Calculated properties

| crystal | space group | system | theory | remark | result | measured |
|---|---|---|---|---|---|---|
| TiSnSe₂Te₂ | P3m1, #156 | - | LDA | - | near-Fermi-level density of states (DOS, window half-width ≈ 0.2 eV) 0.446 states/eV per atom | - |
| BaMgGa3 | I-4m2 | - | mBEEF | - | computed bandgap 0.00 eV | - |
| Al₉Nb₂Ta | Fmmm, #69 | - | PBEsol | - | cell volume per atom 15.6 Å^3/atom | - |
| Na3LiCl3Br | P4/mmm | - | BEEF-vdW | - | cell volume per atom 23.0 Å^3/atom | - |
| SnN2 | Pa-3 | - | PET-OMAD-S (machine-learned potential) | - | K_0 195 GPa | bulk modulus 219 GPa |
| SnGe₂SiO₈ | C2/m, #12 | - | MS-PBEl | - | conduction-band effective mass 0.27 m_0 | - |
| Zn₂ScMg | Fm-3m, #225 | - | r2SCAN | - | dimensionless electron–phonon coupling λ_el-ph 0.262; 300 K electron mean free path 13.10 nm | - |
| AlSnInSc | P-1, #2 | - | HSE06 | - | near-Fermi-level density of states (DOS, window half-width ≈ 0.4 eV) 0.367 states/eV per atom | - |
| VCu₂LiSe₄ | P-42m, #111 | - | mBEEF | - | computed direct band gap 1.026 eV | - |
| foordite tin niobate | - | (001) in-plane biaxial strain of -1.5% | CHGNet 0.3.0 (machine-learned potential) | - | cell volume per atom 13.5 Å^3/atom | unstrained SnNb2O6 (C2/c): volume 12.87 Å³/atom (diffraction) |
| ZnBaAsI | R-3m, #166 | - | LDA | doubtful: the gap is so narrow that the bands may be crossed or inverted | computed bandgap 0.13 eV | - |
| ordered Ga₀.₂Al₀.₈N | R3m, #160 | P = 8 GPa | PBEsol | - | computed bandgap 2.78 eV | - |
| SnAuAg | I4mm, #107 | - | optB88-vdW | - | cell volume per atom 21.2 Å^3/atom | - |
| PdNb | P4/mmm, #123 | - | r2SCAN | - | K_0 207 GPa | - |
| AuCd-type PtNb | - | under uniaxial strain of -1.6% in the [001] direction | r2SCAN+D3(BJ) | - | computed bandgap 0.00 eV | unstrained PtNb (phase not stated): band gap 0 eV (a metal, no gap) |
| Tl₂O₂ClI | Pmm2, #25 | - | rVV10 | - | near-Fermi-level density of states (DOS, window half-width ≈ 0.4 eV) 0.207 states/eV per atom; highest zone-center phonon frequency of the computed cell 509.2 cm-1 | - |
| Al₂Rh₃La | P6/mmm, #191 | - | HSE06 | - | cell volume per atom 17.2 Å^3/atom | - |
| AlZn₂Y₄In | R-3m, #166 | - | HISS | - | near-Fermi-level density of states (DOS, window half-width ≈ 0.2 eV) 0.423 states/eV per atom | - |
| Ru2CuZn | P4mm | - | r2SCAN+rVV10 | - | elastic stiffness constant C13 176.0 GPa; elastic stiffness constant C33 246.4 GPa; elastic stiffness constant C44 144.7 GPa; Poisson's ratio ν_H in the Hill approximation 0.281; v_L (polycrystal) 5.830 km/s; polycrystalline transverse sound velocity 3.218 km/s | - |
| WNb₃Ta₂C₆ | P3m1, #156 | - | PBEsol | - | K_0 340 GPa | - |
| Ge2As2S5 | P-3m1 | - | rVV10 | - | cell volume per atom 21.1 Å^3/atom | - |
| Al₃NiHf₂ | R-3m, #166 | - | LDA | - | cell volume per atom 15.5 Å^3/atom | - |
| Ga₂AgHf₃ | P4/mmm, #123 | - | optPBE-vdW | - | lowest optical phonon frequency at Γ (imaginary shown as negative) 58.47 cm-1 | - |
| Al₂GaIn₂N₅ | R3m, #160 | under uniaxial strain of +2% in the [1-100] direction | PBEsol | - | cell volume per atom 12.7 Å^3/atom | - |